Calculations on neutral v_{Ge} (site 3 of 8) in Sn5Ge8C (Cm, No. 8) (relative to the pure elements, supercell of 42 atoms) with DFT (r2SCAN) (remark: doubtful) yield a formation enthalpy of 1.16 eV. With mBEEF, we obtain for P_{S} (site 2 of 4) in Hf4S4SeTe3 (P3m1, No. 156) (1 of 12 replaced) an average DOS within approximately ±0.4 eV of the Fermi level of 0.231 states/eV per atom. Calculations on O substituting for N in ScZrN (P3m1) (1 in 9) with rVV10 yield an average DOS within approximately ±0.4 eV of the Fermi level of 0.797 states/eV per atom. Calculations on a (110)-oriented surface of TiNbPdZn (P4mm, No. 99) (4.0 Å thick) with r²SCAN+D3(BJ) yield a computed energy gap of 0.00 eV. Calculations on a (100)-oriented surface of Au8Ag3 (C2/m, No. 12) (13.2 Å thick) with EAM (force field) yield an E_surf of 1.17 J/m2. With DFT-PBEsol, we obtain for neutral v_{Mg} (site 1 of 3) in CaMg5P4 (P-3m1, No. 164) (relative to the pure elements, supercell of 40 atoms) a formation enthalpy of 3.44 eV. With B1WC, we obtain for As substituting for C (site 2 of 2) in K2HN3C3O3 (Cmcm) (1 in 6) a computed width of the largest electronic gap close to E_F of 2.683 eV, a computed energy gap between occupied and unoccupied states of 1.754 eV, a net spin magnetization integrated over the cell of 1 μB and a largest atomic spin magnetic moment of 0.196 μB. In the lab, undoped K2HN3C3O3 (Cmcm) shows an optical gap of 4.94 eV (UV absorption cut-off edge). Calculations on a (100)-oriented surface of Ti4Fe (I4/m, No. 87) (14.1 Å thick) with DFT-PBEsol yield an E_surf of 2.45 J/m2. With DFT-PBEsol, we obtain for a (0001)-oriented surface of Ti4Ir3 (P6_3/m, No. 176) (11.0 Å thick) an average DOS within approximately ±0.2 eV of the Fermi level of 1.004 states/eV per atom. With hybrid DFT (HSE06), we obtain for Ge_{Si} in Cu7Si (Fm-3m, No. 225) (1 of 4 replaced) an average DOS within approximately ±0.4 eV of the Fermi level of 0.188 states/eV per atom. With vdW-DF3-opt1, we obtain for a neutral Te vacancy in Y3AsTe2 (P-3m1) (54-atom cell, from the pure elements) (remark: doubtful: it includes the strain energy of another functional's geometry) a formation enthalpy of 3.80 eV. Calculations on Mg2GeSe4 (Fd-3m, No. 227) with DFT-PBEsol yield a formation enthalpy of -0.72 eV atom⁻¹. With SCAN+rVV10, we obtain for Ti4WIn3 (P4/mmm) an average DOS within approximately ±0.4 eV of the Fermi level of 0.705 states/eV per atom. Calculations on Cd2SSe (Pmmn, No. 59) with N12-SX yield a computed energy gap of 0.49 eV. Calculations on a (100)-oriented surface of NbCu2 (I4/mmm, No. 139) (4.1 Å thick) with DFT (r2SCAN) yield an electron work function of 4.27 eV. With hybrid DFT (HSE06), we obtain for a (11-20)-oriented surface of Ga3AlAs3Sb (R3m, No. 160) (6.1 Å thick) an electron affinity χ of 4.64 eV. Calculations on Nb5Si3 (Fmmm, No. 69) with optB88-vdW yield an average DOS within approximately ±0.4 eV of the Fermi level of 0.430 states/eV per atom. With DFT (r2SCAN), we obtain for Ni_{In} in Nb3In (Pm-3n, No. 223) (1 of 8 replaced) an average DOS within approximately ±0.4 eV of the Fermi level of 1.212 states/eV per atom. Calculations on a (100)-oriented surface of LuAgTe2 (P-42_1m, No. 113) (10.3 Å thick) with hybrid DFT (HSE06) yield a computed energy gap of 1.40 eV. With PET-OMAD-S (machine-learned potential), we obtain for Zr3RuRh2 (P-3m1, No. 164) a Hill shear modulus of 30.41 GPa, a VRH-averaged elastic modulus E of 86.17 GPa, an elastic stiffness constant C11 of 225.7 GPa, an elastic stiffness constant C12 of 152.0 GPa, an elastic stiffness constant C13 of 140.3 GPa and an elastic stiffness constant C33 of 237.7 GPa. Calculations on a (010)-oriented surface of KSr2RuO5 (Immm, No. 71) (12.2 Å thick) with DFT (r2SCAN) (remark: not the ground state) yield an average nearest-neighbor distance of 2.128 Å, a slab thickness d between the centres of the outermost atoms of 11.54 Å and a minimum atomic pair distance r_min of 1.883 Å. Calculations on In substituting for Mo (next to 6 Se) in NbMo3Se4Te4 (P3m1) (1 in 9) with vdW-DF-cx (remark: doubtful: it includes the strain energy of another functional's geometry) yield a substitution energy E_sub of 2.65 eV. Calculations on neutral Li_{i} in In2Ga5Sb7 (P1, No. 1) (relative to the pure elements, supercell of 28 atoms) with TM (remark: doubtful: it includes the strain energy of another functional's geometry) yield a formation enthalpy of -0.26 eV. Calculations on Pt_{Au} in RbAuCl4 (C2/c, No. 15) (1 of 6 replaced) with r²SCAN+rVV10 (remark: doubtful) yield a computed width of the largest electronic gap close to E_F of 1.379 eV. When undoped RbAuCl4 (layered ABX4 type, monoclinic, C2/c) is measured, the optical gap is 2.37 eV (powder absorption spectroscopy).